DFT results

| formula | space group | case | expt. | theory | result |
|---|---|---|---|---|---|
| hexagonal B1 Li1 Si1 | P6₃mc, hexagonal | - | - | DFT-r2SCAN | net magnetic moment μ 0.00 Bohr magnetons per atom |
| monoclinic As1 O4 Sb1 | P2₁/m, monoclinic | - | - | DFT-HSE06 | bandgap calculated with spin–orbit coupling (SOC) 4.74 eV; energy relative to competing phases -1 meV/atom |
| Cu4ScO5 | I4/m | - | - | r²SCAN+rVV10 | bulk modulus B 192 GPa |
| monoclinic Gd(C₂H₃O₂)₂(HCO₂)·2H₂O | P2₁/m, monoclinic | - | volume 9.88 Å³/atom (100 K, diffraction) | r²SCAN+rVV10 | average volume per atom 9.3 Å^3/atom |
| (10-10)-oriented delta-MoN surface | P6₃mc, hexagonal | slab: large | - | DFT-r2SCAN | *CO adsorption energy ΔE from r2SCAN -1.80 eV |
| (0001)-oriented hexagonal Be3 Tc1 surface | P6₃/mmc, hexagonal | - | - | DFT-r2SCAN | work function Φ 4.99 eV |
| La6TcO12 | R-3 | - | - | DFT-r2SCAN | average volume per atom 16.0 Å^3/atom |
| cubic C26 Mg6 Nb21 | Fm-3m, cubic | - | - | DFT (LDA) | volumetric mass density 6.83 g cm⁻³; energy relative to competing phases 117 meV/atom; density of states at the Fermi energy 0.36 per eV per atom |